DFT results

compound; space group; case; theory; remark; result; observed
ordered Ga0.5Al0.5P; R3m, #160; biaxial ε_∥ = +1.5%, (0001) plane; GFN1-xTB (tight binding); -; V/N 22.4 Å³/atom; -
CaZnO2; R3m, #160; R3m-ordered, unlike-pair fraction 38%; r2SCAN+D3(BJ)-ATM; doubtful; harmonic mean of the directional hole effective masses 1.273 mₑ; -
TiHfGe2Si2; C2, #5; -; optB88-vdW; -; electronic density of states near the Fermi level (within about 0.2 eV) 0.357 states/eV per atom; -
Cu4In3AlO8; P2/m, #10; -; LDA; -; effective mass of electrons 0.49 mₑ; -
Ti5C2N3; I4/mmm, #139; -; revTPSS; doubtful: it includes the strain energy of another functional's geometry; E_form -1.49 eV per atom; -
MoTe2; -; sheet, uniaxial strain of +4.5% in the sheet plane, transverse to the shortest primitive vector; SevenNet-l3i5 (machine-learned potential); -; "strain energy 9.298 meV/atom; in-plane uniaxial stress (+ tensile, − compressive) 1.812 N/m"; -
Au3Ni; Pm-3m, #221; same cell size and shape as Pt3Ni; PBE; -; "average v_F 5.514 10⁵ m/s; max. atomic spin moment m_s 0.000 μB"; -
VNbO2Se2; Cmmm, #65; -; MACE-MPA-0 (machine-learned potential); -; V/N 17.0 Å³/atom; -
Hf; P6/mmm, #191; -; PBE; -; incompressibility 109 GPa; Hf (hexagonal, P63/mmc): bulk modulus 110 GPa
ordered WS1.5Se0.5; -; sheet, uniaxial strain of -0.5% in the sheet plane, transverse to the shortest primitive vector; HSE06; -; calculated energy gap 2.48 eV; -
Ca6AuSiN2; Fm-3m, #225; -; PBEsol; -; "Voigt-Reuss-Hill Poisson ratio ν_VRH 0.227; longitudinal sound velocity v_l (polycrystalline) 5.493 km/s; v_t (polycrystal) 3.266 km/s; θ_D from elastic constants 386.9 K"; -
TiTa2NbC4; P2/m, #10; -; r2SCAN; -; "min. Ta–1NN distance 2.209 Å; maximum distance from Ta to its first-shell neighbors 2.231 Å"; -
ordered GaAs0.5Sb0.5; Ima2, #46; -; PBE; -; relative energy vs. R3m ordering -1.737 meV/atom; -
3R-WS2; R3m, #160; biaxial ε_∥ = -1%, (10-10) plane; optB88-vdW; -; calculated direct band gap 1.876 eV; unstrained WS2 (3R, R3m): smallest direct gap 2.06 eV (77 K, A exciton transition energy, exciton binding not added)
rock-salt HfN; Fm-3m; -; PBE; -; "electronic density of states near the Fermi level (within about 0.2 eV) 0.307 states/eV per atom; average v_F 10.76 10⁵ m/s; Voigt–Reuss–Hill shear modulus 159.9 GPa; Hill-averaged Young's modulus 400.8 GPa; C11 584.0 GPa; C12 113.6 GPa"; shear modulus 202 GPa (cubic), Young's modulus 420 GPa (ceramic, 298 K, 5% porosity), C11 679 GPa (295 K, neutron scattering), C12 119 GPa (295 K, neutron scattering)
NiSe2; Pa-3, #205; -; LDA; -; calculated energy gap 0.00 eV; -
Cd3Zn3S5Se; Cm, #8; -; LDA; -; V/N 21.9 Å³/atom; -
MnFeCo3Pt3; P4mm, #99; -; PET-OMat-S (machine-learned potential); -; V/N 13.1 Å³/atom; -
HgZn3S2Se2; Amm2, #38; +2% (010) biaxial strain, out-of-plane dimension fixed; PBEsol; -; "harmonic mean of the directional hole effective masses 0.170 mₑ; strain energy 6.995 meV/atom; avg. in-plane stress (+ = tension) 2.793 GPa"; -
MgZnO2; P3m1; -1% biaxial strain in the (10-10) plane; PBEsol; -; effective mass of electrons 0.24 mₑ; -
GeSiN2O; Cm, #8; biaxial ε_∥ = -1.5%, (001) plane; MACE-MPA-0 (machine-learned potential); -; "strain energy 5.294 meV/atom; avg. in-plane stress (+ = tension) -4.303 GPa"; -
Cs2InBiCl6; P4/mmm, #123; +3% [110]/[001] shear strain; PBEsol; doubtful; electronic density of states near the Fermi level (within about 0.2 eV) 0.164 states/eV per atom; -
GaMn; Pm-3m, #221; -; PBE; not the ground state; max. atomic spin moment m_s 3.087 μB; -
ScGa2AlO6; R3, #146; -; PBE; -; "unit-cell parameter a 5.076 Å; cell length c 13.77 Å; ρ 4.983 g/cm³; average nearest-neighbor distance ⟨d_NN⟩ 1.945 Å; min. Sc–1NN distance 2.048 Å; maximum distance from Sc to its first-shell neighbors 2.204 Å"; -